When CdHgZn2S4 (Pm) is calculated with HSE06 hybrid DFT, the E_form is -0.70 eV atom⁻¹. We ran DFT (PBEsol) on CuPbSiP3 (Cm) and found that its cell volume per atom is 20.5 Å³/atom. We ran HISS on VCo3 (P6_3/mmc) ((10-10)-plane biaxial strain: -3%, cell clamped out of plane) and found that its average DOS within approximately ±0.4 eV of the Fermi level is 0.267 states/eV per atom. When SnS (Cmcm) (in the ZnS lattice) is calculated with r2SCAN meta-GGA, the average DOS within approximately ±0.2 eV of the Fermi level is 0.375 states/eV per atom and the mean magnitude of the group velocity on the Fermi surface is 5.556 10⁵ m/s. We ran DFT-LDA on CuPdAu7 (P312) and found that its average DOS within approximately ±0.4 eV of the Fermi level is 0.321 states/eV per atom. We ran OFR2 on La2Ni3ZnSb4 (P-4m2) (uniaxial [110] strain of +1%) (remark: doubtful: the average over energy may be far from the value at the Fermi level itself, and can even change the other way) and found that its average DOS within approximately ±0.2 eV of the Fermi level is 0.396 states/eV per atom. We ran HSE06 hybrid DFT on CoRu2Sb (Fm-3m) (+2% biaxial strain in the (111) plane) and found that its net magnetic moment μ is 0.56 μ_B/atom. We ran PET-OMat-S (machine-learned potential) on BaAg2GeSi (I4mm) and found that its incompressibility is 57 GPa. When NaTlGeF6 (F-43m) is calculated with HSE06@PBE, the calculated direct band gap is 6.464 eV. We ran HSE06 hybrid DFT on ordered Al0.5Ga0.5 (Cmcm) (remark: doubtful: it relaxed to a cell whose proportions differ from the given one's by over 8%) and found that its cell volume per atom is 18.6 Å³/atom. When Ti3HfO (Pm-3m) is calculated with HSE06 hybrid DFT, the incompressibility is 154 GPa. When PtAg3 (Pm-3m) is calculated with r2SCAN-L, the average DOS within approximately ±0.2 eV of the Fermi level is 0.263 states/eV per atom and the mean magnitude of the group velocity on the Fermi surface is 9.138 10⁵ m/s. When Ba2TlO3F (P4/nmm) (in the Ba2InO3F lattice) is calculated with DFT (PBEsol), the effective mass of electrons is 0.31 m_0. We ran HSE06+D3 on β-GaSe (uniaxial [11-20] strain of +2%) and found that its cell volume per atom is 25.4 Å³/atom. In the lab, unstrained GaSe (P63/mmc) shows a volume of 24.24 Å³/atom (diffraction). When RaSnCl6 (R-3) is calculated with HSE06 hybrid DFT, the E_form is -1.62 eV atom⁻¹. When C16H24Cl4CuN2 (C2) is calculated with N12 (remark: doubtful: it includes the strain energy of another functional's geometry), the E_form is -0.24 eV atom⁻¹.